First-principles data

vanadium molybdenum niobium selenide VMo₂NbSe₈ (P6̄m2, hexagonal), P atom occupying a Se lattice site (P_Se) (site 4 of 4), 1 in every 24 substituted
functional: rVV10
remark: doubtful
substitution energy: 1.2 eV

Cd₅S₃Se₂ (Immm, orthorhombic), Bi atom occupying a S lattice site (Bi_S) (site 1 of 2), 1 in every 9 substituted
functional: LDA
calculated gap between filled and empty levels: 0.000 eV

BaAu₁₁Zn intermetallic (C2/m, monoclinic), In atom occupying an Au lattice site (In_Au) (next to 8 Au and 2 Zn), 4.55% In doping
functional: BEEF-vdW
density of states within about 0.4 eV of the Fermi level: 0.275 states/eV per atom

nickel chromium telluride NiCr₂Te₄ (I4₁/amd, tetragonal), neutral Cr-on-Ni antisite defect (Cr_Ni), supercell size: 28 atoms
functional: PBEsol+DMFT
largest lasting moment of a d shell in the paramagnet: 4.236 μB
largest instantaneous moment of a d shell: 4.337 μB

HfTiIr₄Zn₂ intermetallic (P4/mmm, tetragonal), neutral Hf vacancy (V_Hf), supercell size: 32 atoms
functional: TM
density of states within about 0.4 eV of the Fermi level: 0.333 states/eV per atom

Ta₂WMn intermetallic (Pmma, orthorhombic)
functional: HISS+SOC
calculated band gap: 0.0 eV

B2 AlRu (Pm3̄m, cubic), Cd atom occupying a Ru lattice site (Cd_Ru), 1 in every 16 substituted
functional: r2SCAN+rVV10
density of states within about 0.4 eV of the Fermi level: 0.637 states/eV per atom

Ti5Au2Al (I4/mmm), neutral Al-on-Ti antisite (next to 2 Al, 4 Au and 6 Ti), 32-atom cell, from the pure elements
functional: PBEsol
defect formation energy: 0.0 eV

Ca₂MgRh₃ intermetallic (P6₃/mmc, hexagonal), (101̄0) slab, 9.5-Å-thick slab
functional: PBEsol
work function: 3.1 eV

Y3AlSe2, (001) film, about 13 Å thick (on the ordered crystal's own axes)
functional: LDA
density of states within about 0.2 eV of the Fermi level: 0.255 states/eV per atom

Al₅AsN₄ (Cm, monoclinic), O atom occupying a N lattice site (O_N) (site 1 of 2), 1 in every 12 substituted
functional: HSE06
density of states within about 0.4 eV of the Fermi level: 0.047 states/eV per atom

As₅BGa₂In₂ (Cm, monoclinic)
functional: HSE06
energy of formation: -0.2 eV/atom

Rb6AlSb3 (P21/m), neutral Rb interstitial, 40-atom cell
functional: HSE06
calculated widest gap near the Fermi level: 0.886 eV
calculated gap between filled and empty levels: 0.000 eV

In2PSb (P3m1)
functional: HSE12
density of states within about 0.4 eV of the Fermi level: 0.032 states/eV per atom

Hf3Ti2S2Se8 (C2/m), sheet, 1 layer
functional: rVV10
energy of formation: -1.2 eV/atom

BaRh₂In intermetallic, thin film exposing the (101̄0) face, approximately 12 Å thick, indexed in the ordered unit cell, with Ir on the outermost Rh sites
functional: HSE06
work function: 3.1 eV

lithium gallium oxide LiGaO₂ (R3m, rhombohedral)
functional: HSE06
calculated band gap: 2.5 eV
expt.: LiGaO2 (Pna21): band gap 5.6 eV (powder, optical band gap)

Pt₆Zn₈Al intermetallic (R3̄, rhombohedral), (0001) slab, 10.3-Å-thick slab
functional: optPBE-vdW
work function: 4.5 eV

calcium magnesium sulfide Ca₅MgS₆ (C2/m, monoclinic), In atom occupying a Ca lattice site (In_Ca) (site 1 of 3), 20% In doping
functional: r²SCAN
net spin moment of the cell: 0.969 μB
largest spin moment on one atom: 0.339 μB

SrMg₄La₅ intermetallic (P4/mmm, tetragonal)
functional: r2SCAN+SOC
density of states within about 0.4 eV of the Fermi level: 1.108 states/eV per atom

palladium aluminum silicide PdAl₄Si (I4₁/amd, tetragonal)
functional: PBEsol
density of states within about 0.4 eV of the Fermi level: 0.279 states/eV per atom

yttrium niobium oxide YNbO₄ (P2/c, monoclinic), (010) slab, 10.8-Å-thick slab
functional: BLYP
ionization energy: 6.7 eV

Cd₃S₃TeZn (R3m, rhombohedral)
functional: PBEsol+D3(BJ)
hole mass (harmonic mean over directions): 0.261 m_e

Mn2CoBi3S6 (C2/m)
functional: PBEsol
density: 6.935 g/cm³
mean distance to the nearest neighbour: 2.396 Å
lattice constant a: 5.848 Å
lattice constant b: 10.13 Å
lattice constant c: 8.215 Å
β of the conventional cell: 103.5 °

FHMgO (Pmn2₁, orthorhombic)
functional: PBEsol
shear modulus (Hill average): 55.67 GPa
Young's modulus (Hill average): 140.4 GPa
Poisson's ratio (Hill average): 0.261
longitudinal speed of sound in a polycrystal: 7.728 km/s
transverse speed of sound in a polycrystal: 4.396 km/s
elastic Debye temperature: 707.6 K

Ag₂CdS₄Si (I4̄2m, tetragonal)
functional: HSE06
calculated smallest direct gap: 2.256 eV
expt.: Ag2CdS4Si (Pmn21): band gap 2.56 eV (powder, diffuse reflectance)

Ca₂ClH₃ (P3̄m1, trigonal)
functional: r²SCAN
lattice constant a: 3.846 Å
lattice constant c: 6.565 Å
density: 2.342 g/cm³
mean distance to the nearest neighbour: 2.396 Å
mean distance from Cl to its 14 nearest neighbours: 3.107 Å

SrAu₂Cu intermetallic (R3̄m, rhombohedral), (101̄0) slab, 10.2-Å-thick slab
functional: HISS
work function: 3.5 eV

BiKSSe (112̄0) surface (R3m, rhombohedral), 4.2-Å-thick slab
functional: r²SCAN
surface energy: 0.2 J/m2

molybdenum nickel boride Mo₃NiB₃ (Cmcm, orthorhombic), Cr atom occupying a Mo lattice site (Cr_Mo) (15-fold site), 1 in every 18 substituted
functional: r²SCAN
lattice constant a: 3.169 Å
lattice constant b: 8.383 Å
lattice constant c: 10.70 Å
mean distance from the doped site to its 15 nearest neighbours: 2.562 Å
change in volume per atom: -0.830 %

samarium manganese silicide SmMnSi (P4/nmm, tetragonal), (100) slab, 3.9-Å-thick slab
functional: PBEsol
surface energy: 1.5 J/m2

CsB2TaO6 (Pmn21), Ga substituting for B, 12.5% Ga
functional: HSE06
mean distance from the doped site to its 3 nearest neighbours: 1.827 Å
change in volume per atom: -0.528 %